Computed values

When orthorhombic iridium(IV) fluoride (IrF4) in Fdd2, #43 is calculated with r²SCAN, the volume per atom is 13 A^3/atom.
When trigonal La4Sn2BrCl3 in P-3m1, #164 is calculated with r²SCAN+rVV10, the volume per atom is 32 A^3/atom.
When hexagonal anhydrous calcium sulfate (CaSO4) in P6_422, #181 is calculated with r²SCAN, the net spin moment is 0.0 μB per atom.
We ran r²SCAN on cubic CaZn2 in Fd-3m, #227 and found that its volume per atom is 20 A^3/atom.
We ran GGA-PBE on tetragonal CaPd2O4 in I4_1/a, #88 and found that its density is 6.00 g cm⁻³, its signed distance to the hull of all other phases (positive above) is 67 meV atom⁻¹, its crystal binding energy relative to isolated atoms is 4.29 eV per atom and its electronic density of states at the Fermi level N(EF) is 0.83 per eV per atom.
We ran r²SCAN on hexagonal Nb2CBi in P6_3/mmc, #194 and found that its formation energy per atom is -0.3 eV per atom.
When monoclinic NaSr2BrO6 in C2/m, #12 is calculated with G0W0@r²SCAN, the smallest direct energy gap from single-shot GW with r²SCAN orbitals and eigenvalues is 4.02 eV and the Eg,dir − Eg (G0W0 on r2SCAN) is 0.00 eV.
We ran GGA-PBEsol on tetragonal KNi4Be2As2 in P4/mmm, #123 and found that its formation energy per atom is -0.4 eV per atom.
When monoclinic zirconium(I) bromide (ZrBr) in P2_1/m, #11 is calculated with GGA-PBE, the density is 5.22 g cm⁻³, the signed distance to the hull of all other phases (positive above) is 135 meV atom⁻¹, the crystal binding energy relative to isolated atoms is 4.67 eV per atom and the electronic density of states at the Fermi level N(EF) is 0.47 per eV per atom.
We ran r²SCAN on CaPd3Si2 in Imma and found that its density is 6.87 g cm⁻³, its crystal binding energy relative to isolated atoms is 4.77 eV per atom and its electronic density of states at the Fermi level N(EF) is 0.35 per eV per atom.
We ran HSE on rhombohedral Ba2LaBiO6 in R-3, #148 and found that its theoretical band gap is 3.6 eV. When Ba2LaBiO6 (monoclinic double perovskite, C2/m) is measured, the optical gap is 1.77 eV (powder, diffuse reflectance).
We ran r²SCAN+U on Ca4Co3O9 in P1 and found that its formation energy per atom is -2.2 eV per atom.
We ran HSE on γ-Ag2WO4 in Fd-3m and found that its theoretical Eg (direct) is 3.29 eV. In the lab, it shows a band gap of 3.21 eV (powder, diffuse reflectance).
We ran r²SCAN on trigonal Li5Cu3Re8O32 in P3, #143 and found that its net spin moment is 0.0 μB per atom.
When monoclinic TlAl3Te5 in P2_1, #4 is calculated with HSE, the theoretical Eg (direct) is 1.71 eV.
When Cs3CuCoO5 in P1 is calculated with r²SCAN, the net spin moment is 0.0 μB per atom.
We ran r²SCAN on orthorhombic CeMo4O13 in Cmm2, #35 and found that its formation energy per atom is -2.3 eV per atom.
When cubic caesium aluminate (CsAlO2) in Fd-3m, #227 is calculated with AFQMC on cohesion (against r²SCAN), the AFQMC correction to the cohesive energy is 0.04 eV per atom.
When trigonal LiCuF4 in P-3, #147 is calculated with r²SCAN, the density is 4.01 g cm⁻³ and the crystal binding energy relative to isolated atoms is 3.66 eV per atom.
We ran DD-r²SCANH with spin-orbit coupling on orthorhombic LiLaTiO4 in Ama2, #40 and found that its DD-r²SCANH direct–fundamental gap difference Eg,dir − Eg is 0.12 eV.
When Mn2FeReO8 in P2 is calculated with r²SCAN+U, the density is 6.31 g cm⁻³, the signed distance to the hull of all other phases (positive above) is 77 meV atom⁻¹ and the electronic density of states at the Fermi level N(EF) is 0.01 per eV per atom.
We ran r²SCAN+U on trigonal lithium vanadium oxyfluoride (Li2VO2F) in P-3m1, #164 and found that its theoretical Eg (direct) is 1.46 eV.
We ran r²SCAN+U on monoclinic Sr3Fe4CrO12 in C2, #5 and found that its net spin moment is 0.0 μB per atom.
When PbI2 in Pnma is calculated with r²SCAN+rVV10, the formation energy per atom is -0.7 eV per atom. When PbI2 (trigonal, P-3m1) is measured, the formation enthalpy is -0.6063 eV/atom (298 K).